Computed values

crystal & space group & system & theory & remark & result & measured \\
\hline
Cd5ZnP2Bi2 & #65 & - & PBEsol & - & volume 27.0 Å³ per atom & - \\
α-trimagnesium dibismuthide & - & (11-20) slab, slab thickness = 9.4 Å & SCAN & - & ionization potential 4.26 eV & - \\
Ga4B2Sb5P & P1 & - & PBE+D3 & doubtful: the gap is so narrow that the bands may be inverted & hole mass (harmonic mean over directions) 0.120 m_e & - \\
Zr3Si2 & #127 & (100) slab, slab thickness = 10.7 Å & LDA & - & work function 3.79 eV & - \\
GaAl4As3Sb2 & #160 & (11-20) slab, slab thickness = 8.3 Å & PBEsol & - & calculated band gap 0.79 eV & - \\
In3GaN3As & #8 & - & PET-OMAD-S (machine-learned potential) & - & formation energy 0.05 eV per atom & - \\
HfTe5 & Cmcm & neutral Te vacancy (next to 1 Hf and 5 Te), 36-atom cell & r2SCAN+D3(BJ) & - & calculated gap between filled and empty levels 0.000 eV & - \\
cubic aluminium arsenide & - & (110) slab, slab thickness = 6.1 Å & PBE & - & surface energy 0.76 J/m² & - \\
MgS & P63mc & (10-10) surface, 3.5 Å film & PBE & - & calculated band gap 1.15 eV & - \\
Ta2Nb3N5 & #187 & neutral niobium vacancy (V(Nb)) (site 1 of 2), periodic cell with 40 atoms & PBEsol & - & mean outward shift of the defect site's first shell of neighbours 0.077 Å; largest shift of a host atom 0.155 Å & - \\
lanthanum tritelluride & - & two-dimensional crystal & PBE & - & work function 5.00 eV & - \\
BaNi2AsP & #107 & - & SevenNet-l3i5 (machine-learned potential) & - & volume 19.6 Å³ per atom & - \\
β-GaS & P63/mmc & sheet, 2 layers & optB86b-vdW & - & ionization potential 6.13 eV & GaS (P63/mmc): ionisation energy 6.5 eV (ultraviolet photoemission in ultrahigh vacuum) \\
indium monoarsenide & - & (110)-oriented slab, ≈9 Å thick, As → N substitution at the outermost As sites & HSE06@PBE & - & electron affinity 5.19 eV & - \\
tausonite (strontium titanium trioxide) & - & indium replacing titanium (In(Ti)), dopant: In, 25% & PBE+U & doubtful & net spin moment of the cell 0.235 μB; largest spin moment on one atom 0.024 μB & - \\
K2WBr3Cl3 & #42 & - & PBE & - & mean distance from Br to its nearest neighbour 2.549 Å & - \\
GaAlPSb & #17 & - & MACE-MPA-0 (machine-learned potential) & - & bulk modulus 66 GPa & - \\
InGaTe2 & R-3m & (11-20) surface, 6.3 Å film & PBE & - & work function 4.23 eV & - \\
ZrLiSiAs & P4/nmm & (100) surface, 3.6 Å film & PBE & - & calculated band gap 0.00 eV & - \\
β-Si3N4 & P63/m & Sb substituting for Si, 1 in 12 & MACE-MPA-0 (machine-learned potential) & - & substitution energy 5.70 eV & - \\
cubic strontium dichloride & - & (111) slab, slab thickness = 16.0 Å & PBE+D4 & - & electron affinity 1.98 eV & - \\
molybdic anhydride & #166 & - & PBEsol & - & highest zone-centre vibration of the computed cell 974.8 cm⁻¹ & - \\
hafnium zirconate & #59 & - & LDA & - & formation energy -3.93 eV per atom & - \\
AlB2-type chromium diboride & #191 & (11-20) slab, slab thickness = 7.4 Å & r2SCAN & doubtful: it includes the strain energy of another functional's geometry & surface energy 3.01 J/m² & - \\
h-magnesium monoxide & - & (10-10) slab, slab thickness = 18.1 Å & rigid-ion Morse (force field) & - & surface energy 1.08 J/m² & MgO (Fm-3m): mean surface energy 1.04 J/m² (total surface energy, extrapolated to 0 K, heat of solution) \\
B4N3P & #156 & - & PBEsol & - & volume 7.1 Å³ per atom & - \\
cubic double perovskite Ba2NaOsO6 & - & neutral oxygen vacancy (V(O)), 30 atoms per supercell, pure elements as reference & r2SCAN & doubtful: it includes the strain energy of another functional's geometry & formation energy 2.56 eV & - \\
hafnium(IV) silicate & #216 & (110) slab, slab thickness = 8.7 Å & PBEsol & - & surface energy 1.60 J/m² & - \\
TiVO4 & #113 & bismuth replacing vanadium (Bi(V)), substitution level 1/4 & PBEsol & - & density of states within about 0.4 eV of the Fermi level 0.321 states/eV per atom; spin polarisation near the Fermi level 64.69 %; net spin moment of the cell 2 μB; largest spin moment on one atom 0.781 μB & - \\
Al4SiO8 & C2/m & (001) surface, 7.4 Å film & LDA & - & electron affinity 4.66 eV & - \\
zinc-blende CuCl & F-43m & (110) surface, 9.4 Å film & PBEsol & - & surface energy 0.02 J/m² & - \\
BaGa5 & #191 & - & r2SCAN & - & formation energy -0.29 eV per atom & - \\